DFT results

We ran PET-MAD-S 1.6+D3(BJ) (machine-learned potential) on ferroelectric LiTaO3 (R3c) (-1.5% uniaxial strain along [11-20]) and found that its E(ε) − E(0) is 1.553 meV per atom and its uniaxial stress (tension positive) is -3.182 GPa. We ran SCAN on SrPt2As2 (P4/nmm) and found that its DOS within ~0.2 eV of EF is 0.563 states/eV per atom. When trigonal Mg2STe (P3m1) (+1% equibiaxial strain in (11-20)) is calculated with DFT-PBEsol, the E(ε) − E(0) is 0.926 meV per atom and the average in-plane normal stress (+ tensile, − compressive) is 0.634 GPa. We ran PET-OMat-S (machine-learned potential) on monoclinic CoGeNiSi (Pm) (-1% equibiaxial strain in (001)) and found that its E(ε) − E(0) is 2.056 meV per atom and its average in-plane normal stress (+ tensile, − compressive) is -2.585 GPa. When orthorhombic C4LiPb2 (Amm2) is calculated with DFT-r2SCAN (remark: doubtful: it includes the strain energy of another functional's geometry), the formation energy is 0.65 eV atom⁻¹. When orthorhombic MgPb (Pmma) (+3% equibiaxial strain in (001)) is calculated with MACE-MPA-0 (machine-learned potential), the atomic volume is 26.7 Å³ per atom. When tetragonal Ga3Rb (I-4m2) (+1.2% equibiaxial strain in (100)) is calculated with DFT-PBE, the lattice constant a is 6.439 Å, the c-axis length is 15.43 Å, the D_calc is 4.591 g/cm³, the mean nearest-neighbour distance is 2.868 Å, the shortest Ga–neighbor distance in the first coordination shell is 2.506 Å and the maximum first-shell Ga–neighbour separation r_max is 2.889 Å. Experiment gives unstrained Ga3Rb (I-4m2) a = 6.315 Å (single crystal, single-crystal X-ray diffraction). We ran DFT-PBE on monoclinic HfS8Zr3 (Pm) and found that its electron effective mass m* is 0.37 m_e. We ran optB88-vdW on wurtzite cadmium selenide (P63mc) (uniaxial [0001] strain of +3%, laterally clamped) and found that its calculated lowest direct bandgap is 0.404 eV. Experimentally, unstrained CdSe (wurtzite, P63mc) has a band gap of 1.73 eV (at Γ). We ran GW (G0W0 from PBE) on rhombohedral KS2Y (R-3m) (ε_[1-100] = +3%, uniaxial) and found that its calculated lowest direct bandgap is 4.570 eV. We ran DFT-PBE on AlC2Ta3 MAX phase (+1.2% equibiaxial strain in (10-10)) and found that its calculated electronic band gap is 0.00 eV. When a two-dimensional structure of Bi2Te4Zn (biaxial in-plane strain ε = +3.6%) is calculated with GLLB-SC, the electron effective mass m* is 0.10 m_e.